First-principles data

With PBEsol, we obtain for a Na-for-Ba substitution (Na_{Ba}) in dibarium germanate [#139] (1/10 substitution) a calculated largest gap near E_F of 2.607 eV and a calculated occupied-unoccupied gap of 0.000 eV.
With DD-RSH-CAM, we obtain for SrP3 [C2/m] a calculated largest gap near E_F of 1.016 eV and a calculated occupied-unoccupied gap of 1.016 eV.
Calculations on the neutral S vacancy (V_{S}) (site 2 of 5) in Hf4ZrS10 [#164] (simulation box of 60 atoms) with HSE06+D3(BJ) (remark: doubtful: the moment doesn't fit the electron count, so bands are partly filled on this k-mesh) yield a calculated largest gap near E_F of 0.671 eV, a calculated occupied-unoccupied gap of 0.000 eV, a net spin magnetisation per cell of 1.498 μB and a maximum atom-resolved spin moment of 0.135 μB.
With HISS, we obtain for a Te-for-Cl substitution (Te_{Cl}) in GdWO4Cl [#12] (1/4 substitution) (remark: doubtful) a calculated largest gap near E_F of 2.120 eV.
Calculations on the neutral P vacancy (Vac_{P}) in tavorite VPO4F (simulation box of 28 atoms) with HISS yield a calculated largest gap near E_F of 2.904 eV, a calculated occupied-unoccupied gap of 0.000 eV, a net spin magnetisation per cell of 1 μB and a maximum atom-resolved spin moment of 0.213 μB.
Calculations on germanium disulphide [#43] with HSE06 yield a calculated largest gap near E_F of 3.539 eV and a calculated occupied-unoccupied gap of 3.539 eV. Experiment gives GeS2 (amorphous) an optical gap of 3.07 eV.
Calculations on a Cl-for-O substitution (Cl_{O}) (site 4 of 4) in Na4CoO4 [#2] (1/16 substitution) with HSE06 (remark: not the ground state) yield a calculated largest gap near E_F of 2.933 eV, a calculated occupied-unoccupied gap of 2.933 eV, a net spin magnetisation per cell of 19 μB and a maximum atom-resolved spin moment of 3.188 μB.
With DD-r²SCANH, we obtain for a C-for-O substitution (C_{O}) (site 1 of 3) in high-pressure delta-divanadium pentoxide (C doping level: 5%) a calculated largest gap near E_F of 1.639 eV, a calculated occupied-unoccupied gap of 1.639 eV, a net spin magnetisation per cell of 2 μB and a maximum atom-resolved spin moment of 0.850 μB. When V2O5 (phase not stated) is measured, the optical gap is 2.2 eV (undoped).
Calculations on the neutral Cu vacancy (V_{Cu}) in PMCA copper zinc tin sulphide (simulation box of 32 atoms) with HSE06 yield a calculated largest gap near E_F of 1.182 eV and a calculated occupied-unoccupied gap of 0.000 eV.
With HISS, we obtain for Cd2HgZn2S5 [Cm] a calculated largest gap near E_F of 2.418 eV and a calculated occupied-unoccupied gap of 2.418 eV.
Calculations on neutral Se on the S site (Se_{S}) (site 2 of 2) in Mo2S2SeTe [#187] (simulation box of 36 atoms) with r²SCAN+D3(BJ) yield a calculated largest gap near E_F of 0.445 eV and a calculated occupied-unoccupied gap of 0.445 eV.
With PBE0-1/3, we obtain for HgZn2Se3 [#156] a calculated largest gap near E_F of 2.040 eV and a calculated occupied-unoccupied gap of 2.040 eV.
Calculations on Sr2ZnO3 [#15] with HSE06 yield a calculated largest gap near E_F of 4.150 eV and a calculated occupied-unoccupied gap of 4.150 eV.
With MN12-SX, we obtain for C3S [#186] a calculated largest gap near E_F of 3.910 eV and a calculated occupied-unoccupied gap of 3.910 eV.
Calculations on chalcopyrite cadmium silicon diarsenide with r²SCAN0 yield a calculated largest gap near E_F of 2.551 eV and a calculated occupied-unoccupied gap of 2.551 eV. When it is measured, the band gap is 1.6 eV.
Calculations on a vanadium-for-Ti substitution in magnesium dititanate [#15] (1/12 substitution) with HSE06 yield a calculated largest gap near E_F of 3.194 eV, a calculated occupied-unoccupied gap of 3.194 eV, a net spin magnetisation per cell of 1 μB and a maximum atom-resolved spin moment of 0.795 μB. Measurements on undoped MgTi2O5 (Cmcm) find a band gap of 3.6 eV (298 K).
With HSE06, we obtain for FrLiPo [#129] a calculated largest gap near E_F of 1.813 eV and a calculated occupied-unoccupied gap of 1.813 eV.
Calculations on a neutral P vacancy (next to 4 Al) in InAl5P6 [C222] (24-atom cell) with HSE06 (remark: doubtful: the moment doesn't fit the electron count, so bands are partly filled on this k-mesh) yield a calculated largest gap near E_F of 0.945 eV, a calculated occupied-unoccupied gap of 0.000 eV, a net spin magnetisation per cell of 0.750 μB and a maximum atom-resolved spin moment of 0.051 μB.
With RS-DDH, we obtain for Hg substituting for Cd (site 2 of 3) in Cd3PI3 [Pm] (1 in 12) a calculated largest gap near E_F of 2.520 eV and a calculated occupied-unoccupied gap of 2.520 eV.
With rVV10, we obtain for Mo4S7Te [#8] a calculated largest gap near E_F of 0.578 eV and a calculated occupied-unoccupied gap of 0.578 eV.
With LC-ωPBE, we obtain for an As-for-O substitution (As_{O}) in delafossite ScCuO2 [#166] (As doping level: 3.85%) (remark: doubtful) a calculated largest gap near E_F of 6.019 eV. In the lab, undoped ScCuO2 (3-layer polytype, R-3m) shows an optical gap of 3.88 eV (powder, UV-vis absorption spectra).
With HSE06, we obtain for a Te-for-S substitution (Te_{S}) (site 1 of 3) in wurtz-stannite Ag2CdSiS4 (Te doping level: 12.5%) a calculated largest gap near E_F of 1.526 eV and a calculated occupied-unoccupied gap of 1.526 eV. As measured, undoped Ag2CdSiS4 (Pmn21) has a band gap of 2.56 eV (powder, diffuse reflectance).
With HSE12, we obtain for FrBe2BO3F2 [R32] a calculated largest gap near E_F of 7.680 eV and a calculated occupied-unoccupied gap of 7.680 eV.
Calculations on the neutral S vacancy (V_{S}) (next to 1 Cd, 2 Mg and 1 Zn) in MgCdZnS3 [#8] (simulation box of 36 atoms) with r2SCAN yield a calculated largest gap near E_F of 2.448 eV and a calculated occupied-unoccupied gap of 2.448 eV.